Simulation summary

Na2Ag2Sn [R-3m] by GGA-PBEsol => E_form -0.1 eV per atom
Y₂HgZn₃ [No. 191] by r²SCAN+rVV10 => E_form -0.5 eV per atom
Li2InSbS4 [P2/c] by r²SCAN => E_form -0.9 eV per atom
Rb₃AgPdO₄ [No. 63] by r²SCAN => E_form -1.0 eV per atom
hafnium titanate (HfTiO₄) [No. 13] by r²SCAN+rVV10 => E_form -3.6 eV per atom [expt.: HfTiO4 (orthorhombic alpha-PbO2 type, disordered, Pbcn): formation enthalpy = -2034 kJ/mol (powder, 298 K, oxide-melt solution calorimetry with tabulated oxide enthalpies)]
titanium dioxide (TiO₂) [No. 65] by r²SCAN => E_form -3.3 eV per atom [expt.: TiO2 (orthorhombic): formation enthalpy = -912 kJ/mol (293 K)]
CsZnAs [No. 12] by r²SCAN+rVV10 => E_form -0.6 eV per atom
CsNa₂Bi [No. 59] by r²SCAN+rVV10 => E_form -0.5 eV per atom
BiAlBr6 [P-1] by r²SCAN+rVV10 => E_form -1.0 eV per atom
NaLuRuH6 [F-43m] by r²SCAN => E_form -0.6 eV per atom
Th3Pd2 [R-3] by r²SCAN => E_form -0.6 eV per atom
ThMgGa [No. 189] by r²SCAN => E_form -0.4 eV per atom
MgGa₂As₂S₄ [No. 164] by optB86b-vdW => E_form -0.7 eV per atom
Tc₁₃ZnSi₂₁P [No. 2] by r²SCAN => E_form -0.5 eV per atom
K₂PaSbO₆ [No. 225] by r²SCAN+rVV10 => E_form -2.7 eV per atom
zinc selenocyanate (Zn(SeCN)₂) [No. 92] by r²SCAN => E_form 0.1 eV per atom
TmPt₂B [No. 180] by r²SCAN => E_form -1.1 eV per atom
OsS2 [Pnnm] by r²SCAN => E_form -0.5 eV per atom [expt.: OsS2 (Pa-3): formation enthalpy = -34.9 kcal/mol (298 K)]
Ca2(CN2)F2 [P-3m1] by HSE => E_form -2.3 eV per atom
iodine (I) [No. 71], non-spin-polarized by r²SCAN+D4 => E_form 0.1 eV per atom
CsCo2Se2 [I4/mmm] by GGA-PBEsol => E_form -0.5 eV per atom
PdGeSe [No. 29] by r²SCAN+rVV10 => E_form -0.5 eV per atom
LuGaGe [No. 63] by r²SCAN => E_form -0.6 eV per atom
Lu3RuH8 [Pm-3m] by GGA-PBE => E_form -0.4 eV per atom